formula & space group & system & functional & remark & result & lab value \\
\hline
chalcopyrite magnesium germanium arsenide & - & - & DFT (r2SCAN) & - & unit-cell edge length a 5.957 Å; lattice constant c 11.11 Å; volumetric mass density 4.157 g/cc; average nearest-neighbor distance 2.482 Å & - \\
rhombohedral ZnMg & R-3m & - & MACE-MPA-0 (machine-learned potential) & - & lowest optical-branch frequency at the BZ center (negative for an imaginary mode) 70.05 cm⁻¹ & - \\
PtRhAl2 & Fm-3m & - & DFT-PBEsol & doubtful: the cell is unstable against strain in DFT & single-crystal elastic constant C11 174.2 GPa; single-crystal elastic constant C12 224.8 GPa; single-crystal elastic constant C44 105.3 GPa & - \\
monoclinic AuAgSe4 & P2/c & - & DFT (r2SCAN) & without LO-TO splitting & highest optical phonon frequency at Γ 244 cm⁻¹ & - \\
trigonal NbSnS2Se2 & P-3m1 & - & DFT (LDA) & - & E_form -0.7 eV per atom & - \\
AlGaPBi & Cc & - & DFT (r2SCAN) & without LO-TO splitting & highest optical phonon frequency at Γ 421 cm⁻¹ & - \\
rhombohedral SnZnS2 & R3m & biaxially strained by +1.5% in the (0001) plane & rev-vdW-DF2 & - & average volume per atom 25 Å3/atom & - \\
orthorhombic chlorogermane & Cmc21 & - & DFT (LDA) & - & calculated E_gap 4.0 eV & - \\
Ag2ZnSnS4 & Pc & +1.5% biaxial strain in the (001) plane, other dimensions held & DFT-PBEsol & without LO-TO splitting & highest optical phonon frequency at Γ 331 cm⁻¹ & - \\
trigonal GeSi3 & P-3m1 & - & DFT (LDA) & - & calculated smallest direct gap 0.784 eV & - \\
PtCu2Al & P4/mmm & - & MACE-MPA-0 (machine-learned potential) & without LO-TO splitting & highest optical phonon frequency at Γ 268 cm⁻¹ & - \\
monoclinic YSeO3F & P21/m & +1.5% axial strain in the [100] direction & r2SCAN+D3(BJ)-ATM & without LO-TO splitting & highest optical phonon frequency at Γ 867 cm⁻¹ & - \\
rhombohedral LaPtNiAl & R3m & - & DFT-PBEsol & - & single-crystal elastic constant C13 69.22 GPa; single-crystal elastic constant C33 131.6 GPa; single-crystal elastic constant C44 23.88 GPa; ħω_p (directional average) 4.742 eV; Drude ħω_p (ab-plane component) 5.178 eV; unscreened plasma frequency along c 3.717 eV & - \\
zinc-blende SiGe & - & +1.5% axial strain in the [110] direction & DFT-PBEsol & - & E(ε) − E(0) 2.043 meV per atom; uniaxial tensile stress (negative in compression) 2.104 GPa & - \\
cubic Ba3SnN & Pm-3m & - & hybrid DFT (HSE06) & doubtful: it includes the strain energy of another functional's geometry & E_form -0.5 eV per atom & - \\
LaSc2In2N5 & Imm2 & - & DFT (r2SCAN) & - & calculated E_gap 1.1 eV & - \\
rhombohedral Ga3Al2P4N & R3m & - & SOGGA & - & E_form -0.3 eV per atom & - \\
orthorhombic Au2CaSiS4 & Pmn21 & - & DFT (r2SCAN) & - & CBM effective mass 0.88 m0 & - \\
cubic TiAuGa & F-43m & - & DFT-PBEsol & - & average volume per atom 18 Å3/atom & - \\
wolframite indium tantalate & - & - & r2SCAN+SOC & - & calculated smallest direct gap 4.443 eV & - \\
tetragonal Zr4AuCu & I422 & - & MACE-MPA-0 (machine-learned potential) & - & polycrystalline shear modulus in the Voigt-Reuss-Hill approximation 18.52 GPa; Hill-averaged Young's modulus 52.57 GPa; single-crystal elastic constant C11 136.2 GPa; single-crystal elastic constant C12 110.3 GPa; single-crystal elastic constant C13 85.77 GPa; single-crystal elastic constant C33 147.6 GPa & - \\
MoPt2-type VPt2 & Immm & - & WC & - & average volume per atom 14 Å3/atom & volume = 14.39 Å³/atom (diffraction) \\
rhombohedral GaAl4As3Bi2 & R3m & - & DFT (r2SCAN) & - & volumetric mass density 5.181 g/cc; average nearest-neighbor distance 2.516 Å; unit-cell edge length a 4.198 Å; lattice constant c 51.68 Å; avg. NN distance at the Bi site (4 neighbors) 2.672 Å & - \\
rhombohedral MgCdSn2O6 & R3 & - & DFT (r2SCAN) & - & static dielectric constant ε_0 12 & - \\
tetragonal magnesium indium sulfide & P-42m & - & MS2 & doubtful & hole effective mass m_h* harmonically averaged over directions 0.640 m0 & - \\
tetragonal HfCuAg & I4mm & - & DFT (r2SCAN) & - & volumetric mass density 11.64 g/cc; average nearest-neighbor distance 2.746 Å; unit-cell edge length a 3.366 Å; lattice constant c 8.811 Å; avg. NN distance at the Cu site (10 neighbors) 2.808 Å & - \\
W4Si3Ge & C2/m & - & PET-MAD-S 1.6 (machine-learned potential) & without LO-TO splitting & highest optical phonon frequency at Γ 478 cm⁻¹ & - \\
monoclinic Hf2ZrIr6Pt3 & C2/m & biaxially strained by -0.75% in the (001) plane & DFT-PBEsol & - & average volume per atom 15 Å3/atom & - \\
trigonal Ti5VC6 & P-3m1 & - & PET-OMat-S (machine-learned potential) & - & bulk elastic modulus 252 GPa & - \\
Ba3LaY3O9 & R3 & - & r2SCAN+D3(BJ)-ATM & - & average electronic part of the relative permittivity 3.912; mean long-wavelength refractive index 1.978; n_e − n_o 0.016 & - \\
ScBiO3 & Cc & +1.5% biaxial strain in the (100) plane & PET-OMat-S (machine-learned potential) & - & E(ε) − E(0) 3.239 meV per atom; average in-plane normal stress (+ tensile, − compressive) 2.405 GPa & - \\
tetragonal Y3Ru2In & P4/mmm & biaxially strained by +1% in the (110) plane & BEEF-vdW & - & density of states within about 0.2 eV of the Fermi energy 0.559 states/eV per atom; E(ε) − E(0) 1.464 meV per atom; average in-plane normal stress (+ tensile, − compressive) 1.128 GPa & - \\